Calculations on M'-YTaO4 (P2/c) (+1.2% biaxial strain in the (010) plane) with DFT (PBEsol) yield a strain energy per atom of 3.504 meV/atom and a mean in-plane normal stress in the tension-positive convention of 3.973 GPa.
With CHGNet 0.3.0 (machine-learned potential), we obtain for L12 TaIr3 (Pm-3m) (+0.75% biaxial strain in the (001) plane) a lowest optical phonon frequency at Γ (imaginary shown as negative) of 19.97 cm-1.
With DFT (PBEsol), we obtain for Zr5TiN6 (Pmmm) an electronic density of states near the Fermi level (within about 0.4 eV) of 0.347 states/eV per atom.
With BLYP, we obtain for cubic Na₂MoO₄ (biaxially strained by +2% in the (001) plane, cell otherwise fixed) a calculated direct band gap of 3.998 eV. When unstrained Na2MoO4 (Fd-3m) is measured, the optical gap is 4.57 eV (absorption edge from [F(R)hv]^2 plot, UV-Vis diffuse reflectance).
Calculations on WC-type VN (P-6m2, no. 187) with DFT (PBE) yield an average volume per atom of 8.6 Å³ per atom. When VN (Fm-3m) is measured, the volume is 8.82 Å³/atom (293 K, diffraction).
Calculations on orthorhombic HfAg₅Sn₂ (Pmm2, no. 25) (+2% isotropic strain within the (100) plane) with PET-OMat-S (machine-learned potential) yield an average volume per atom of 20.2 Å³ per atom.
Calculations on HfCoGa5 (P4/mmm) (+1% biaxial strain in the (001) plane) with optB86b-vdW yield an electronic density of states near the Fermi level (within about 0.2 eV) of 0.375 states/eV per atom, a strain energy per atom of 1.677 meV/atom and a mean in-plane normal stress in the tension-positive convention of 1.953 GPa.
With PET-OMat-S (machine-learned potential), we obtain for ScMn2Sb2 (P-3m1) an E_form of -0.15 eV/atom.
Calculations on trigonal InAlP₂ (P3m1, no. 156) with GLLB-SC yield a hole eff. mass (directional harmonic avg.) of 0.345 m₀.
Calculations on orthorhombic Pb₃ZrTi₂O₉ (Cmmm, no. 65) with r2SCAN meta-GGA yield a longest O–neighbour distance in the first coordination sphere of 2.100 Å.
Calculations on antifluorite Li₂Se with RPBE+D3 yield a calculated direct band gap of 3.749 eV.
With DFT (PBE), we obtain for monoclinic TiInN₂ (C2/m, no. 12) (-0.5% [010] uniaxial strain) a longest In–neighbour distance in the first coordination sphere of 2.400 Å and a mean strain normal to the load axis of 0.153 %.
With DFT (PBEsol), we obtain for tetragonal SnO₂ (I-42d, no. 122) a static dielectric constant ε_0 of 5.9. In experiments on SnO2 (P42/mnm), the static permittivity is 12.6.
With MACE-MPA-0 (machine-learned potential), we obtain for Nb4IrCu3 (P4/mmm) an elastic constant C44 of 93.19 GPa.
With DFT (PBE), we obtain for Sn2CO6 (C222) (at 12 GPa) an average volume per atom of 13.4 Å³ per atom.
Calculations on trigonal Cu₄ScGa₃O₈ (P-3m1, no. 164) with SevenNet-l3i5 (machine-learned potential) yield a lowest optical phonon frequency at Γ (imaginary shown as negative) of 30.71 cm-1.
Calculations on a sheet of VOBr with DFT (PBEsol) yield an electronic density of states near the Fermi level (within about 0.2 eV) of 0.793 states/eV per atom, a near-E_F spin polarization of 99.57 % and a largest local spin magnetic moment μ_spin of 1.476 Bohr magnetons.
With WC, we obtain for tetragonal Cd₆S₃Se₂Te (P4/mmm, no. 123) (external pressure of 2 GPa) (remark: doubtful) an electronic density of states near the Fermi level (within about 0.4 eV) of 0.165 states/eV per atom.
Calculations on isoferroplatinum (Pt₃Fe) with DFT (PBEsol) (remark: not the ground state) yield a net magnetization of 1.09 μB per atom. In the lab, Pt3Fe (disordered fcc, Fm-3m) shows a saturation moment per atom of 1 μB (disordered by cold working, low temperature).
With DFT (PBEsol), we obtain for cubic TiPd₃ (Pm-3m, no. 221) (cell parameters taken from TiRh₃) (remark: without LO-TO splitting) a top zone-centre optical mode of 247 cm-1.
Calculations on monoclinic ScCu₂InO₄ (C2/m, no. 12) (-2% isotropic strain within the (001) plane) with DFT-LDA yield a strain energy per atom of 8.336 meV/atom and a mean in-plane normal stress in the tension-positive convention of -4.809 GPa.
Calculations on trigonal Ti₂S₃Se (P3m1, no. 156) (+1.5% isotropic strain within the (0001) plane) with rev-vdW-DF2 yield a lattice strain perpendicular to the (0001) planes of -0.929 %.
Calculations on monoclinic GaAl₃N₄ (Pm, no. 6) (biaxially strained by +2% in the (010) plane, cell otherwise fixed) with r2SCAN meta-GGA yield a static dielectric constant ε_0 of 9.0.
Calculations on monoclinic Cd₂Zn₆S₆TeSe (Pm, no. 6) (+1% isotropic strain within the (100) plane) with DFT-LDA yield a calculated bandgap of 0.44 eV.